HSE predicts that Al substituting for Si (next to 3 Ge, 3 Mo, 2 Si and 2 Ta) in TaMo3Ge4Si4 [Pm] (1 in 8) has an energy of substitution of 0.7 eV.

rev-vdW-DF2 gives Mn3FeSe4F4 [P3m1] a ΔE_f of -1.1 eV per atom.

GGA-PBEsol gives a lead atom occupying a niobium lattice site (PbNb) in B-Nb2O5 [C2/c, No. 15] (substitution level 1/8) (remark: doubtful: the moment doesn't fit the electron count, so bands are partly filled on this k-mesh) a calculated largest gap near E_F of 2.215 eV and a calculated HOMO-LUMO energy gap ΔE_HL of 0.000 eV. When Nb2O5 (phase not stated) is measured, the band gap is 3.4 eV (n-type).

SG4 gives WPd5Cu4(110) surface [P4/mmm, No. 123] (3.9 Å slab) a near-Fermi-level density of states (DOS, window half-width ≈ 0.2 eV) of 0.789 states/eV per atom.

MACE-MPA-0 (machine-learned potential) predicts that ScPdGa(11-20) surface [P-6m2, No. 187] (13.1 Å slab) has a surface energy of 1.3 J/m².

HSE gives an arsenic atom occupying an oxygen lattice site (AsO) (site 2 of 4) in TiO2(B) (substitution level 1/24) an a-axis length of 12.11 Å, a unit cell dimension b of 3.710 Å, a unit-cell parameter c of 6.701 Å and a volumetric strain based on volume per atom of 1.795 %.

HSE12 predicts that ordered InP0.75As0.25(11-20) surface [R3m, No. 160] (10.5 Å slab) has a calculated direct band gap of 1.881 eV.

PET-OMat-S+D3(BJ) (machine-learned potential) predicts that In4GaPSb4 [Cm, No. 8] has a Θ_D (elastic) of 209.5 K.

r2SCAN+D3(BJ) gives a zirconium atom occupying an yttrium lattice site (ZrY) (9-fold site) in Y2I3 [C2/m, No. 12] (substitution level 1/12) a total magnetic moment per cell of 1 μB and a maximum site-projected spin moment of 0.940 μB.

GGA-PBEsol gives Hf5ZrC3N3 [Amm2, No. 38] a ΔE_f of -1.5 eV per atom.

r2SCAN+D3(BJ) predicts that a neutral Ca vacancy in CaInN [P4/nmm] (24-atom cell) has a near-Fermi-level density of states (DOS, window half-width ≈ 0.4 eV) of 0.252 states/eV per atom.

PBEsol+DMFT gives a palladium atom occupying a zinc lattice site (PdZn) in ZnTe (substitution level 1/16) a maximum long-time d-shell magnetic moment in the paramagnetic phase of 0.108 μB and a maximum equal-time d-shell moment of 0.614 μB.

HSE predicts that a neutral Ga vacancy in LaHfAu2Ga2 [Amm2] (24-atom cell, from the pure elements) (remark: doubtful: it includes the strain energy of another functional's geometry) has a formation energy E_f of 2.2 eV.

rev-vdW-DF2 gives ordered Hf0.75Zr0.25Se2 [R-3m, No. 166] a ΔE_f of -1.3 eV per atom.

rVV10 predicts that a two-dimensional crystal of BiSbSe2Te [P21/m, No. 11] (layer number N = 1) has a VBM depth below vacuum of 5.9 eV.

HSE gives a lead atom occupying a zinc lattice site (PbZn) in Zn2SiO4 [I-42d, No. 122] (substitution level 1/8) an energy of substitution of 2.0 eV.

GGA-PBEsol gives Sr2MgS3 [P-3m1, No. 164] a calculated direct band gap of 3.050 eV.

r²SCAN predicts that an aluminum atom occupying a tantalum lattice site (AlTa) in Ta2GaC MAX phase [P63/mmc, No. 194] (substitution level 1/16) (remark: doubtful: it includes the strain energy of another functional's geometry) has an energy of substitution of 1.6 eV.

rVV10 gives a sheet of YHSe2 [P21/m] (1 layer) a calculated direct band gap of 2.105 eV.

rVV10 predicts that a two-dimensional crystal of Ca2PbBr6 [C2/m, No. 12] (2 layers thick) has an energy of cleavage of 0.2 J/m².

GW (G0W0 from r2SCAN) predicts that Si substituting for O in cubic BaZrO3 [Pm-3m] (8.33% Si) (remark: doubtful) has a calculated largest gap near E_F of 1.605 eV. Experiment gives undoped BaZrO3 (cubic perovskite, Pm-3m) a band gap of 4.8 eV (powder, UV-visible spectroscopy).

MN15 predicts that a nitrogen atom occupying an oxygen lattice site (NO) (site 1 of 3) in ScAg3As2O8 [C2/m, No. 12] (substitution level 1/16) has a total magnetic moment per cell of 1 μB and a maximum site-projected spin moment of 0.581 μB.

r²SCAN predicts that an arsenic atom occupying a germanium lattice site (AsGe) (3-fold site) in La3Co2Ge4 [C2/m, No. 12] (substitution level 1/12) has a near-Fermi-level density of states (DOS, window half-width ≈ 0.4 eV) of 0.605 states/eV per atom.

GGA-PBEsol predicts that a (001)-cut slab of FeCoNi (~11 Å thick, indexed on the ordered crystal's axes) has a vacuum work function of 4.3 eV.